1. Ca3V2O7 (I4/mmm), on the lattice of Sr3V2O7: DFT (PBEsol) magnetic moment 0.01 μB/atom
2. MnV2S2Se2 (C2/m), spins parallel: WC magnetic moment 0.71 μB/atom
3. tetragonal Ti₂NbCu₆Al₃ (P4/mmm), biaxial ε_∥ = -0.5%, (001) plane: DFT (PBEsol) magnetic moment 0.09 μB/atom
4. rhombohedral MnPdTe (R3m): hybrid DFT (HSE06) magnetic moment 0.00 μB/atom
5. triclinic Fe₄Sb₅O₁₃ (P1̄): HISS (remark: not the ground state) magnetic moment 0.86 μB/atom
6. tetragonal MgAg₂MoSe₄ (I4̄): r²SCAN+D3(BJ) (remark: not the ground state) magnetic moment 0.25 μB/atom
7. tetragonal LaCrCl₂F₄ (I4/mmm), alternating spin-up and spin-down (101) planes: r²SCAN+rVV10 magnetic moment 0.00 μB/atom
8. cubic Fe₃Pt (Pm3̄n), 120° magnetic order: DFT-LDA magnetic moment 0.00 μB/atom; vs measured: Fe0.75Pt0.25 (Pm-3m): saturation moment per atom 2.15 μB
9. NiGaO3 (P63/mmc), on the lattice of MnGaO3: SCAN magnetic moment 0.20 μB/atom
10. monoclinic HgPbMn₂Te₄ (C2/m): DFT-LDA magnetic moment 1.08 μB/atom
11. tetragonal ScCrO₄ (I4₁/amd), alternating spin-up and spin-down (001) planes: DFT (r2SCAN) magnetic moment 0.00 μB/atom
12. Nd2AlNO3 (I4mm): MS-B86bl (remark: doubtful: the cell isn't fully relaxed) magnetic moment 0.86 μB/atom
13. monoclinic VTiNbS₆ (Cm), [010] axis strained uniaxially by -1.5%: HSE06+D3(BJ) magnetic moment 0.22 μB/atom
14. Ti3Co2Cu2 (I4/mmm), at 12 GPa: DFT (PBEsol) (remark: doubtful) magnetic moment 0.00 μB/atom
15. Co7Ni (Fm-3m): WC magnetic moment 1.50 μB/atom
16. trigonal Ba₃RuFe₂Se₉ (P3̄m1): OFR2 magnetic moment 0.66 μB/atom
17. tetragonal Fe₄Pt₄Ni (I4/mmm), at a pressure of 8 GPa: hybrid DFT (HSE06) magnetic moment 1.73 μB/atom
18. tetragonal MnGe₄Se₅ (I4): DFT (r2SCAN) (remark: not the ground state) magnetic moment 0.50 μB/atom
19. tetragonal CoCu₂Al₃ (P4/mmm): DFT (r2SCAN) magnetic moment 0.12 μB/atom
20. orthorhombic MnGeSe₃ (Cmcm): LDA+U magnetic moment 0.79 μB/atom
21. ZrFePd2 (I4/mmm): HSEsol magnetic moment 0.76 μB/atom
22. tetragonal Mn₃CoGa₄ (P4/mmm), in the Mn₃CoAl₄ lattice: DFT (r2SCAN) (remark: doubtful) magnetic moment 1.03 μB/atom
23. C15 PuAl₂: DFT (PBEsol) (remark: not the ground state) magnetic moment 1.83 μB/atom
24. rhombohedral NiF₃ (nickel trifluoride) (R3̄): vdW-DF2 magnetic moment 0.25 μB/atom